Simulation summary

- L10 AuCu (space group P4/mmm), -2% uniaxial strain along [100]: r²SCAN cell volume per atom 14 Å^3/atom [measured: unstrained AuCu (P4/mmm): volume = 14.39 Å³/atom (diffraction)]
- hexagonal Ti$_{2}$Se (space group P6$_{3}$/mmc, hexagonal), -3.6% biaxial strain in the (0001) plane: r²SCAN cell volume per atom 17 Å^3/atom [measured: unstrained Ti2Se (Pnnm): volume = 16.46 Å³/atom (diffraction)]
- Fr2KIBr2 (space group C2/m): r2SCAN+D3(BJ) cell volume per atom 48 Å^3/atom
- PdLiIn2 (space group Fm-3m): OFR2 cell volume per atom 17 Å^3/atom
- cubic InPd$_{3}$ (space group Pm-3m, cubic): GGA-PBEsol cell volume per atom 16 Å^3/atom
- trigonal Ba$_{3}$SeTe$_{2}$ (space group P-3m1, trigonal): r²SCAN cell volume per atom 41 Å^3/atom
- hexagonal NiTaGe (space group P6$_{3}$mc, hexagonal): r²SCAN cell volume per atom 14 Å^3/atom
- cubic IrKRbCsBr$_{6}$ (space group F-43m, cubic): GGA-PBEsol cell volume per atom 34 Å^3/atom
- trigonal Al$_{4}$Ga$_{2}$N$_{5}$P (space group P3m1, trigonal), +0.75% biaxial strain in the (11-20) plane: PET-OMat-S (machine-learned potential) cell volume per atom 12 Å^3/atom
- FeSi-type RuGe, -1% uniaxial strain along [111]: BEEF-vdW cell volume per atom 15 Å^3/atom
- ScNi4Cu (space group F-43m): DFT-LDA cell volume per atom 12 Å^3/atom
- trigonal Zn$_{2}$Au$_{2}$LaBa (space group P-3m1, trigonal): BLYP cell volume per atom 27 Å^3/atom